First-principles data

Li7Rh2Ga (Imma) by r2SCAN → net magnetic moment μ 0.00 μ_B/atom
orthorhombic BaAuSn (#62) by r2SCAN → net magnetic moment μ 0.00 μ_B/atom
rhombohedral Zn$_2$Cr$_3$O$_8$ (#166) by r2SCAN+U → formation energy -1.91 eV atom⁻¹
tetragonal BaC2 (I4/mmm) by GW (G₀W₀@HSE06) → calculated band gap 4.27 eV
monoclinic Na$_2$BeB$_2$O$_5$ (#15) by PBE → mean atomic volume 10.9 A^3/atom; vs measured: volume 10.51 Å³/atom (293 K, diffraction)
trigonal AgMnSbBr$_6$ (#149) by r2SCAN+U+rVV10 (remark: the magnetic order is undecided) → maximum local magnetic moment 4.57 Bohr magnetons, volume magnetization μ$_{0M}$ 0.00 T, energy by which FM order is favored over the best competing order 0.0 meV per magnetic atom
orthorhombic iodine (#64) by PBE → density 4.09 g cm⁻³, decomposition energy ΔE$_d$ (compound minus competing phases) 0 meV atom⁻¹, cohesive energy E$_c$ 1.31 eV atom⁻¹; vs measured: I (A14, Cmce): density 4.933 g/cm³ (X-ray); I (orthorhombic, Cmce): cohesive energy 1.11 eV per atom
tetragonal LiTlSnTe$_2$ (#129) by r2SCAN+rVV10 → mean atomic volume 30.6 A^3/atom
trigonal VWCl$_6$ (#162) by r2SCAN+U+rVV10 → maximum local magnetic moment 1.91 Bohr magnetons, volume magnetization μ$_{0M}$ 0.00 T, energy by which FM order is favored over the best competing order -8.6 meV per magnetic atom
orthorhombic K$_6$BiH$_2$Br (#31) by HSE06 → calculated minimum direct band gap 1.92 eV
Ir3TeIBr6 (R3m) by r2SCAN+rVV10 → density 7.23 g cm⁻³, decomposition energy ΔE$_d$ (compound minus competing phases) 34 meV atom⁻¹, cohesive energy E$_c$ 3.56 eV atom⁻¹
tetragonal KNaMn$_2$P$_2$ (#129) by r2SCAN → mean atomic volume 20.8 A^3/atom
hexagonal lutetium oxyselenide (#194) by rev-vdW-DF2 → density 9.40 g cm⁻³
tetragonal C$_8$H$_{20}$NCl$_5$ (#111) by r2SCAN+D4 → mean atomic volume 10.5 A^3/atom
monoclinic NaMn$_2$Mo$_2$O$_{10}$H$_3$ (#12) by r2SCAN+rVV10 → net magnetic moment μ 0.00 μ_B/atom
hexagonal gold cyanide (#183) by r2SCANh → net magnetic moment μ 0.00 μ_B/atom